{"compound": "Be3O(P2O7)", "space_group": "R3m", "method": "r2SCAN+rVV10", "density [g/cm3]": 2.31, "energy relative to competing phases [meV per atom]": 158, "E_coh [eV atom⁻¹]": 5.79}
{"compound": "zinc-blende GeSi", "space_group": "F-43m", "method": "r2SCAN meta-GGA", "clamped-ion permittivity ε∞ computed with the r2SCAN functional": 12.95}
{"compound": "ZrNa₂S₃", "space_group": "C2/m", "method": "rev-vdW-DF2", "density [g/cm3]": 3.10}
{"compound": "orthorhombic YLaO₃", "space_group": "Pnma", "method": "r2SCAN+rVV10", "magnetic moment [μB per atom]": 0.00}
{"compound": "AgBaS₂", "space_group": "C2/m", "method": "HSE06 hybrid DFT", "formation energy [eV atom⁻¹]": -1.17}
{"compound": "D019 VCo3", "space_group": "P63/mmc", "expt.": "VCo3 (P6/mmm): volume 11.21 Å³/atom (diffraction)", "method": "r2SCAN meta-GGA", "average volume per atom [Å³ per atom]": 10.9}
{"compound": "BeFrHBr₂", "space_group": "P2₁2₁2₁", "method": "HSE06+D3", "formation energy [eV atom⁻¹]": -1.16}
{"compound": "Nb₂ZrB₂", "space_group": "P4/mbm", "method": "r2SCAN meta-GGA", "density [g/cm3]": 7.43, "energy relative to competing phases [meV per atom]": 118, "E_coh [eV atom⁻¹]": 6.76, "electronic DOS g(EF) [per eV per atom]": 0.51}
{"compound": "CuIrTi₆", "space_group": "Pm3̄", "method": "r2SCAN meta-GGA", "largest atomic magnetic moment [Bohr magnetons]": 0.34, "magnetization [T]": 0.00, "Fermi-level spin polarization magnitude [%]": 0.0, "energy gain of the FM state over the most stable alternative spin configuration [meV per magnetic atom]": -6}
{"compound": "PaPS", "space_group": "I4/mmm", "method": "r2SCAN meta-GGA", "formation energy [eV atom⁻¹]": -1.53}
{"compound": "MnFeO(PO4)", "space_group": "C2/c", "method": "r2SCAN+U", "magnetic moment [μB per atom]": 0.00}
{"compound": "IrFe₂O₆", "space_group": "P4₂/mnm", "method": "r2SCAN meta-GGA", "formation energy [eV atom⁻¹]": -1.25}
{"compound": "ScCoCsSe₃", "space_group": "Cmcm", "method": "r2SCAN+rVV10", "largest atomic magnetic moment [Bohr magnetons]": 2.23, "magnetization [T]": 0.00, "energy gain of the FM state over the most stable alternative spin configuration [meV per magnetic atom]": -74}
{"compound": "α-IrLi₂O₃", "space_group": "C2/m", "method": "DFT (PBE)", "magnetic moment [μB per atom]": 0.00}
{"compound": "SnCs₂Se₃", "space_group": "C2/m", "method": "DFT (PBE)", "formation energy [eV atom⁻¹]": -0.95}
{"compound": "URbTeSe", "space_group": "R3̄m", "method": "DFT (PBE)", "magnetic moment [μB per atom]": 0.75}
{"compound": "U₂CaO₆", "space_group": "C2/c", "method": "r2SCAN meta-GGA", "density [g/cm3]": 8.71, "E_coh [eV atom⁻¹]": 6.91}
{"compound": "VCu₃O₄", "space_group": "I4̄2m", "method": "r2SCAN meta-GGA", "density [g/cm3]": 5.53, "energy relative to competing phases [meV per atom]": 53, "E_coh [eV atom⁻¹]": 4.81}
{"compound": "TlSrO2Cl", "space_group": "C2/m", "method": "r2SCAN meta-GGA", "average volume per atom [Å³ per atom]": 20.9}
{"compound": "LuBiGeWO₈", "space_group": "I4̄", "method": "HSE06 hybrid DFT", "calculated electronic band gap [eV]": 3.60}
{"compound": "NaCl₃", "space_group": "Pnma", "method": "r2SCAN meta-GGA", "average volume per atom [Å³ per atom]": 23.9}
{"compound": "BaCo2O4", "space_group": "Cmc21", "method": "r2SCAN+U", "density [g/cm3]": 5.01}
{"compound": "Mn₂BrCl₃", "space_group": "P2₁", "method": "a study of an altermagnet's splitting in HSE06 (with r2SCAN+U+rVV10's k-mesh correction)", "HSE06-calculated average altermagnetic (AM) splitting of opposite-spin bands [eV]": 0.083}
{"compound": "Y₄Ce₃O₁₂", "space_group": "R3", "method": "the RPA on formation and cohesion (on PBEsol's orbitals)", "RPA-calculated E_form [eV atom⁻¹]": -3.73}